Calculated properties

Stillinger-Weber (force field) gives Zn8S2Se3Te3 [Pm] a volume per atom of 24 Å³/atom.
GFN1-xTB (tight binding) gives SnGeSi [P3m1] a volume per atom of 26 Å³/atom.
r2SCAN predicts that GaIn3O6 [R3] has a volume per atom of 12 Å³/atom.
r2SCAN gives SnAuAg2 [F-43m] a volume per atom of 19 Å³/atom.
Measurements on unstrained NaH (Fm-3m) find a volume of 14.53 Å³/atom (diffraction). PBEsol gives rock-salt NaH ((001) biaxial strain, ε = -1%) a volume per atom of 14 Å³/atom.
PBE gives Al2YSc4N7 [R3m] (at 12 GPa) a volume per atom of 11 Å³/atom.
PBE predicts that Hf2InSc2N5 [R-3m] has a volume per atom of 13 Å³/atom.
PBE predicts that Pb2TiBeSr [P4/nmm] ((001) biaxial strain, ε = -0.75%) has a volume per atom of 25 Å³/atom.
PET-OMat-S (machine-learned potential) gives Ni9PtFeMn [P4mm] a volume per atom of 11 Å³/atom.
PBE gives CuAu-ordered AlGaAs2 [P-4m2] ((001) biaxial strain, ε = +2%) a volume per atom of 24 Å³/atom.
PBE+D3(BJ) gives Bi2Zn3S2Cl8 [C2/m] a volume per atom of 24 Å³/atom.
PBE gives Bi2Ir [P21/c] a volume per atom of 26 Å³/atom.